Calculated properties

mBJ gives Ge$_5$Si in Imm2 ((001) in-plane biaxial strain of -0.75%) a calculated minimum vertical band gap of 1.456 eV.

DFT (PBEsol) predicts that a sheet of ZrSnSe4 has a work function Φ of 5.84 eV.

DFT (PBE) gives LaNi$_2$SnSi in I4mm (cell parameters taken from LaNi$_2$SnGe) a N(E) within ~0.2 eV of E$_F$ of 0.783 states/eV per atom.

DFT (PBE) predicts that ScGaO$_3$ in Cm has a volume per atom of 11.7 Å^3/atom.

DFT-LDA predicts that TaNbO$_5$ in P2/m (remark: doubtful: it includes the strain energy of another functional's geometry) has a formation energy per atom of -2.99 eV/atom.

DFT (PBEsol) predicts that delta-NbNi$_3$ ((010) in-plane biaxial strain of +1.2%) has a N(E) within ~0.2 eV of E$_F$ of 0.650 states/eV per atom, a strain energy E$_s$ of 4.088 meV atom⁻¹ and a ⟨σ$_∥$⟩ (tension positive) of 4.894 GPa.

In the lab, unstrained PbFCl (matlockite, P4/nmm) shows a = 4.106, c = 7.23 Å (299 K, X-ray diffraction) and a density of 7.12 g/cm³ (microbalance). DFT (PBEsol) gives matlockite (PbFCl) in P4/nmm (-4.5% uniaxial strain along [001]) an a of 4.139 Å, a unit-cell parameter c of 6.870 Å, a density ρ of 7.383 g/cm3, a ⟨d$_{NN}$⟩ of 2.687 Å, a shortest Pb–X distance (X in the first shell) of 2.518 Å and a longest Pb–X distance (X = first-shell neighbor) of 2.518 Å.

PBE+D3(BJ) gives TaTi$_3$Se$_8$ in P-3m1 ((0001) in-plane biaxial strain of +1.2%) an out-of-plane strain normal to (0001) of -0.599 %.

DFT (PBE) predicts that wurtzite indium antimonide (uniaxial strain ε = -0.8% along [1-100]) has a strain energy E$_s$ of 0.496 meV atom⁻¹ and a uniaxial stress σ (positive in tension) of -0.408 GPa.

DFT (PBE) predicts that TiMoAl$_2$ in P4/mmm has a formation energy per atom of -0.22 eV/atom.

Experiment gives KBr (Fm-3m) a band gap of 7.3 eV (threshold of recombination-luminescence excitation). HSE06@PBE gives potassium bromide (KBr) in Pm-3m a calculated bandgap energy of 5.11 eV.

DFT (PBEsol) gives ordered Mg$_{0.5}$Zn$_{0.5}$O in P4/mmm (uniaxial strain ε = -3% along [110]) a strain energy E$_s$ of 6.166 meV atom⁻¹ and a uniaxial stress σ (positive in tension) of -7.046 GPa.